Simulation summary

r2SCAN+U predicts that Li2TlFeF6 (lithium thallium iron fluoride) (R-3) has a cell volume per atom of 13.5 Å^3/atom.

r2SCAN+rVV10 predicts that SrGeP2Se6 (P2_1) (remark: without LO-TO splitting) has a highest-frequency Γ mode without LO–TO splitting of 482 cm⁻¹.

r²SCAN predicts that AgZn7 intermetallic (Fm-3m) has a cell volume per atom of 14.6 Å^3/atom.

HSE06 predicts that GaCsOBr2 (Pnma) has a calculated energy gap of 4.99 eV.

r2SCAN+rVV10 predicts that tin ditelluride (I4/mcm) has a net magnetic moment μ of 0.00 μB per atom.

r²SCAN predicts that TaBO4 (I41/amd) (temperature: 300) has an average LTC at 300 K excluding isotope scattering, from r2SCAN Boltzmann transport calculations of 46.26 W/(m·K), a fractional four-phonon contribution to the inverse lifetime of heat-carrying phonons at 300 K from Boltzmann transport theory at the r2SCAN level of 2 % and a κ-weighted median phonon MFP (r2SCAN, BTE, 300 K) of 187.7 nm.

r2SCAN+rVV10 predicts that TlZnMoO5H (P2_1) has a decomposition energy (negative if stable) of 41 meV per atom.

anisotropic Eliashberg theory in r2SCAN gives Ta3GaB4 (P-6m2) a Tc within anisotropic Migdal-Eliashberg theory at the r2SCAN level of 0.9 K.

optB86b-vdW predicts that CaPbBr4 (calcium lead bromide) (P2_12_12) has a mass per unit volume of 4.59 g/cm3.

r2SCAN+D4 gives CdCl2 (R-3m) a cell volume per atom of 25.1 Å^3/atom. Experiment gives it a volume of 24.94 Å³/atom (diffraction).

HSE06 gives LuInF6 (lutetium indium fluoride) (R-3) a calculated Eg (direct) of 8.16 eV.

r2SCAN, from the optical spectrum gives AlB2-type CrB2 (P6/mmm) a Drude plasma frequency of 4.21 eV.

r²SCAN gives LiIr3 intermetallic (P6_3/mmc) a net magnetic moment μ of 0.30 μB per atom.

r2SCAN, from the optical spectrum predicts that LiZnGe (lithium zinc germanide) (P-6m2) has a Drude plasma frequency of 4.04 eV.

r2SCAN+rVV10 gives ZnSiAsP (I212121) a mass per unit volume of 4.15 g/cm3, a decomposition energy (negative if stable) of 8 meV per atom and a cohesive energy of 3.60 eV per atom.

r²SCAN gives layered lithium iron dioxide (R-3m) a formation energy of -1.87 eV per atom. In experiments on LiFeO2 (alloy, Fm-3m), the formation enthalpy is -750.7 kJ/mol (solution calorimetry).

r2SCAN+rVV10 gives Tl2Pb5F12 (thallium lead fluoride) (I4/mmm) a cell volume per atom of 18.0 Å^3/atom.

optB86b-vdW gives vacancy-ordered double perovskite rubidium hexabromopalladate(IV) a net magnetic moment μ of 0.00 μB per atom.

r²SCAN predicts that LiNiSb (lithium nickel antimonide) (R-3m) has a mass per unit volume of 5.61 g/cm3, a cohesive energy of 3.19 eV per atom and a DOS at EF of 0.432 per eV per atom.

r2SCAN+U, Reuss's bound at 300 K predicts that LiNi2FeO4 (lithium nickel iron oxide) (I4/mmm) has a Reuss-averaged bulk modulus at 300 K from r2SCAN with a Hubbard U correction of 172.7 GPa.

r2SCAN+rVV10 gives CsTlTe3 (cesium thallium telluride) (Imm2) a net magnetic moment μ of 0.00 μB per atom.

r²SCAN predicts that rhombohedral potassium metaniobate (R3m) has an effective hole mass mh* along the direction of largest mass of 2.03 m0, a separation ΔE between the top valence band and the next lower band at the hole band edge of 0.02 eV, a minimum energy separation to the next conduction band for states near the CBM of 0.00 eV, a minimum VB1–VB2 splitting over states near the VBM of 0.02 eV and a complexity factor Nv*K* for electrons of 3.6.

r2SCAN+rVV10 predicts that SrGeCl4 (Pmn2_1) has a mass per unit volume of 3.41 g/cm3, a decomposition energy (negative if stable) of 35 meV per atom and a cohesive energy of 3.79 eV per atom.

r²SCAN predicts that KPtAs (potassium platinum arsenide) (P2_13) has a phonon-limited resistivity at 300 K along the most conductive direction (r2SCAN) of 45.39 μΩ-cm, a r2SCAN electrical resistivity anisotropy ratio (max/min) of 1, a phonon contribution to the resistivity at 77 K (Ziman formula, r2SCAN meta-GGA) of 8.33 μΩ-cm, a temperature coefficient of resistivity (TCR) due to electron-phonon scattering at 300 K, calculated with r2SCAN of 0.35 % per K, a Drude momentum relaxation time at T = 300 K calculated with r²SCAN of 16.5 fs and a plasma energy ħω_p (r2SCAN) of 2.55 eV.